Crystal  Symmetry  System  Method  Remark  Result  observed
monoclinic tantalum vanadium oxide (TaVO5)  P21/m, No. 11  -  DFT-PBEsol  -  volume 13 Å³/atom  TaVO5 (Pnma): volume = 16.19 Å³/atom (diffraction)
monoclinic intermetallic Co7Cu  C2/m, No. 12  -  vdW-DF-C09  doubtful: it includes the strain energy of another functional's geometry  formation energy 0.1 eV/atom  -
tetragonal O2SeV2  I41md, No. 109  at a pressure of 4.5 GPa  DFT-PBEsol  -  net magnetic moment 0.0 μB/atom  -
wurtzite aluminum antimonide  -  -  hybrid DFT (HSE06)  -  calculated band gap 1.7 eV  AlSb (zincblende, F-43m): band gap = 1.63 eV
orthorhombic intermetallic Nb3W4Mo  Cmm2, No. 35  ε_biax = -2% in the (001) plane  PET-OMat-S (machine-learned potential)  -  energy relative to the unstrained cell 16.87 meV/atom; mean in-plane stress, positive in tension -8.434 GPa  -
tetragonal intermetallic Mn2ZnCuIn8  P422, No. 89  -  DFT-PBE  -  density of states within about 0.4 eV of the Fermi level 0.564 states/eV per atom; spin polarisation near the Fermi level -1.29 %; largest spin moment on one atom 3.079 μB  -
orthorhombic Ge2O6Sn  C222, No. 21  -  rigid-ion Morse (force field)  -  volume 19 Å³/atom  -
TlAuS2  P63/mmc  -  DFT-PBEsol  -  density of states within about 0.2 eV of the Fermi level 0.679 states/eV per atom  -